Simulation summary

Formula, Space group, Functional, Remark, Result, experiment
calcium yttrium arsenide (Ca2Y5As5), No. 139, r2SCAN, -, volume 28.3 A^3/atom, -
niobium technetium germanide (NbTc2Ge), No. 63, "phonons alone in r2SCAN, at 300 K", -, mean free path of conduction electrons at 300 K with the r2SCAN meta-GGA 4.5 nm, -
PtB8O6, P-3, r2SCAN, -, net magnetic moment μ 0.00 μB/atom, -
Ho(NO3)3, P21/c, r2SCAN+D4, -, volume 12.2 A^3/atom, -
sodium nickel sulfide (Na2Ni3S4), No. 70, r2SCAN, -, volumetric mass density 3.58 g cm⁻³; energy above the lowest-energy combination of other phases 5 meV atom⁻¹; cohesion energy 3.85 eV atom⁻¹, -
mercury tin chloride (Hg2SnCl6), No. 148, HSE06, -, "calculated smallest direct band-gap energy Eg,dir 3.69 eV", -
intermetallic HfOsBe2, No. 123, r2SCAN, -, net magnetic moment μ 0.00 μB/atom, -
Sr3SnS4, Pm-3m, r2SCAN, -, volume 26.9 A^3/atom, -
trigonal Ge2Sb2Te5, -, HSE06, -, "calculated smallest direct band-gap energy Eg,dir 0.63 eV", optical gap 0.5 eV (hexagonal)
potassium silver oxide (K3AgO2), No. 72, r2SCAN, -, volume 20.4 A^3/atom, K3AgO2 (P212121): volume 21.24 Å³/atom (diffraction)
hexagonal La2O2S, P-3m1, derived from G0W0@r2SCAN, -, calculated fundamental band gap from G₀W₀ 4.70 eV, -
indium titanium tantalum oxide (InTiTaO6), No. 33, r2SCAN, -, volumetric mass density 7.06 g cm⁻³; energy above the lowest-energy combination of other phases 10 meV atom⁻¹; cohesion energy 6.42 eV atom⁻¹, -
GaTeCl, No. 58, "r2SCAN+D4, averaged at 300 K", -, direction-averaged hole mass 0.48 m₀, -
ordered In0.75Al0.25Se, No. 160, r2SCAN+rVV10, -, "hole effective mass in the heaviest direction 1.84 m₀; splitting between the top two valence bands at the VBM 1.27 eV; minimum CB to CB+1 separation ΔE_min around the CBM 0.26 eV; minimum VB1–VB2 splitting over states near the VBM 1.17 eV; max(⟨me*⟩, ⟨mh*⟩) 0.37 m₀", -
calcium aluminum antimonide (Ca5Al2Sb6), No. 55, r2SCAN, -, calculated bandgap 0.39 eV, "optical gap 0.65 eV (Ca5Ga2As6 type, optical absorption)"
Au2Be, I4/mmm, r2SCAN, -, calculated bandgap 0.00 eV, -
RbKSn4, Imm2, r2SCAN, -, formation energy -0.22 eV atom⁻¹, -
NiGeS, Cc, r2SCAN, without LO-TO splitting, maximum zone-center phonon frequency (no LO-TO splitting) 395 cm^-1, -
actinium iridium boride (AcIrB), No. 64, PBE, -, smallest unscreened plasma frequency for any polarisation direction 2.03 eV; ħω_p (largest principal component) 2.35 eV; rms Fermi velocity 3.11 10⁵ m/s; ρ0λ 34.9 10⁻¹⁶ Ω m²; ρλ figure of merit along the optimum axis 28.3 10⁻¹⁶ Ω m²; ρ × λ (worst-case axis) 40.3 10⁻¹⁶ Ω m², -
HfAsI, No. 59, PBE0, -, electronic band gap at the PBE0 level 1.11 eV, -
strontium gold telluride (Sr3Au2Te2), No. 166, r2SCAN, -, formation energy -1.49 eV atom⁻¹, -
bismuth titanium oxide (Bi2Ti4O11), No. 15, HSE06, -, volume 12.2 A^3/atom, volume 12.20 Å³/atom (diffraction)
ordered In0.5Al0.5N, No. 26, r2SCAN, -, formation energy -0.83 eV atom⁻¹, -
potassium telluride (K2Te3), No. 71, the Wannier-Mott model (on r2SCAN's masses and permittivity), -, exciton Bohr radius (Wannier-Mott model) 15.4 angstrom; excitonic binding energy EB from the Mott–Wannier model 0.057 eV, -